Calculated properties

| crystal | symmetry | system | theory | remark | result | experiment |
|---|---|---|---|---|---|---|
| SnPb3S4 | Pm-3m | - | DFT-LDA | doubtful: the cell and its end members may not have kept one structure | E_mix (ref. PbS and SnS, both Fm-3m) 5.620 meV atom⁻¹ | - |
| trigonal GaAlNAs(11-20) | #156 | t_film = 5.4 Å | DFT (PBE) | - | mean distance to the closest neighbouring atom 2.016 Å; film thickness (nucleus to nucleus) 4.577 Å; minimum nearest-neighbour distance 1.815 Å | - |
| monoclinic CdSnI3Br | #8 | - | PBE0@PBE | - | calculated minimum direct band gap 3.617 eV | - |
| tetragonal perovskite PbTiO3 | - | - | HSEsol | - | calculated width of the largest electronic gap close to E_F 3.158 eV; calculated occupied-unoccupied gap 3.158 eV | - |
| monoclinic ordered Sn0.75Si0.25O2 | #5 | - | DFT (PBE) | doubtful | E_form -1.68 eV atom⁻¹ | - |
| L12 Pd3Au(111) | #221 | t_film = 9.1 Å | PET-OMat-S (machine-learned potential) | - | surface energy 1.20 J m⁻² | - |
| orthorhombic CoNiSi2(010) | #26 | t_film = 11.6 Å | DFT (PBE) | - | mean distance to the closest neighbouring atom 2.257 Å; film thickness (nucleus to nucleus) 10.67 Å; minimum nearest-neighbour distance 2.212 Å | - |
| alpha-GeSe | - | two-dimensional crystal, 3-layer-thick film | rev-vdW-DF2 | - | mean distance to the closest neighbouring atom 2.562 Å; thickness between the outermost atoms 13.67 Å; mean interlayer spacing ⟨d⟩ 5.541 Å | - |
| monoclinic YTaO4(010) | #13 | t_film = 10.7 Å | DFT (PBEsol) | doubtful: it includes the strain energy of another functional's geometry | surface energy 0.81 J m⁻² | - |
| tetragonal Pb3S2Se(110) | #139 | t_film = 9.0 Å | DFT (PBEsol) | - | surface energy 0.30 J m⁻² | - |
| Y2C electride | R-3m | (11-20) surface, 7.1 Å film | DFT (r2SCAN) | - | E_vac − E_F 2.82 eV | Y2C (R-3m): work function = 2.9 eV (polycrystal, photoelectron spectroscopy) |
| CdAl2SnSb4 | Cm | (010) surface, 11.2 Å film | PET-MAD-S 1.6 (machine-learned potential) | - | surface energy 0.54 J m⁻² | - |